First-principles data

In7Te10 [R32, No. 155], biaxial ε∥ = +0.75%, (0001) plane
functional: MACE-MPA-0 (machine-learned potential)
volume: 40.0 Å³/atom
experimental value: unstrained In7Te10 (R32): volume 35.52 Å³/atom (diffraction)

ZnAc2O4 [I4/mmm, No. 139], biaxial ε∥ = -0.5%, (001) plane
functional: DFT (r2SCAN)
calculated band gap: 1.17 eV